Computed values

1. monoclinic ordered TaGa0.5Al0.5 [C2, #5]: HISS volume per atom 16.3 Å³ per atom
2. tetragonal MgLiAgTiSe4 [I-4, #82]: HSE volume per atom 25.4 Å³ per atom
3. α-VIr [Cmmm]: HSE12s volume per atom 13.3 Å³ per atom [experimental value: volume = 13.67 Å³/atom (diffraction)]
4. trigonal LuGeTe3 [P-31m, #162]: rev-vdW-DF2 volume per atom 33.2 Å³ per atom
5. rock-salt magnesium selenide [Fm-3m, #225], at 1.5 GPa: GGA-PBEsol volume per atom 19.8 Å³ per atom
6. rhombohedral TlHF2 [R-3m, #166], +1% uniaxial strain along [0001]: GGA-PBEsol volume per atom 19.3 Å³ per atom
7. Mg6SnS8 [Fm-3m]: GGA-PBEsol volume per atom 18.7 Å³ per atom
8. orthorhombic RuIrNi2Al4 [Pmm2, #25]: MS2 volume per atom 12.5 Å³ per atom
9. TiIn3 [I4/mmm]: revTPSS volume per atom 20.4 Å³ per atom
10. cubic ScCu4Al [F-43m, #216]: rev-vdW-DF2 volume per atom 13.8 Å³ per atom
11. monoclinic SnGe5S2Te4 [Cm, #8], -1% uniaxial strain along [100]: r²SCAN volume per atom 26.6 Å³ per atom
12. B2 PdAl [Pm-3m]: AM05 volume per atom 14.1 Å³ per atom